Simulation summary

r2SCAN gives Hf1 Pd6 Sn1 (#123) a volume of 16 Å³ per atom.
r2SCAN+D4 gives trigonal zirconium(IV) molybdate (#163) a volume of 16 Å³ per atom. Measurements on ZrMo2O8 (C2/c) find a volume of 13.00 Å³/atom (diffraction).
r2SCAN predicts that O6 Re1 Sb1 (#11) has a volume of 12 Å³ per atom.
r2SCAN predicts that Mg5Al7O16 (P2/m) has a volume of 10 Å³ per atom.
r2SCAN+rVV10 gives Au1 Cd8 Te32 Zn23 (#111) a volume of 30 Å³ per atom.
r2SCAN predicts that YGa3N4 (Cm) has a volume of 13 Å³ per atom.
r2SCAN+rVV10 predicts that Mo2 O6 Sc1 (#14) has a volume of 11 Å³ per atom.
r2SCANh predicts that Ca16 Ge15 Hf1 O48 (#2) has a volume of 10 Å³ per atom.
r2SCAN gives Bi8 Hf1 Lu7 O32 (#79) a volume of 13 Å³ per atom.
r2SCAN+rVV10 gives AuIn15As16 (I-43m) a volume of 28 Å³ per atom.
HSE06 predicts that Ag2MgSiS4 (Pc) has a volume of 22 Å³ per atom.
r2SCAN+rVV10 gives Ag2 Cd1 O4 Si1 (#82) a volume of 13 Å³ per atom.
r2SCAN gives Cs2AgTaS4 (Fddd) a volume of 33 Å³ per atom. When Cs2AgTaS4 (Fddd) is measured, the volume is 32.40 Å³/atom (diffraction).
r2SCAN gives Ag2 Cd1 S2 Se2 Si1 (#5) a volume of 24 Å³ per atom.
r2SCANh gives Hg3 Mg4 P16 Si8 Sn1 (#82) a volume of 21 Å³ per atom.
r2SCANh gives Rb12Li5AuAl6H36 (R-3) (no spin) a volume of 15 Å³ per atom.
r2SCAN predicts that Hf2Ta2C3 (R-3m) has a volume of 13 Å³ per atom.
r2SCAN predicts that Hf3Ru3SnAs2 (P-62m) has a volume of 17 Å³ per atom.
r2SCAN gives Ge1 Ni5 Si1 (#185) a volume of 11 Å³ per atom.
HSE06+D3 predicts that lithium tetrathiophosphate (Li3PS4) (#121) has a volume of 18 Å³ per atom.
r2SCAN+D4 predicts that As2 Hg1 (#164) has a volume of 27 Å³ per atom.
r2SCANh gives Bi1 Mg16 P31 Sn16 (#5) a volume of 25 Å³ per atom.
r2SCAN+rVV10 gives Ga2 Sb4 Si1 Zn1 (#121) a volume of 28 Å³ per atom.
r2SCAN predicts that Co2 Fe1 Mn1 (#225) has a volume of 12 Å³ per atom.
r2SCAN+rVV10 predicts that Na2 Se4 Si1 Zn1 (#82) has a volume of 25 Å³ per atom.
r2SCAN predicts that Al5 Cu6 (#35) has a volume of 13 Å³ per atom.
r2SCAN predicts that Ge1 La2 Ni3 (#166) has a volume of 17 Å³ per atom.
PBEsol gives Ge3 Si1 Ti2 (#51) a volume of 15 Å³ per atom.
r2SCAN gives Bi1 Ca1 La1 (#139) a volume of 34 Å³ per atom.
r2SCAN+U gives Al16 Hg1 Ni7 O32 (#8) a volume of 10 Å³ per atom.
B3LYP predicts that Cu7 N16 P8 Sr1 (#82) has a volume of 11 Å³ per atom.
r2SCAN+rVV10 predicts that FeNbS3 (P21/m) has a volume of 19 Å³ per atom.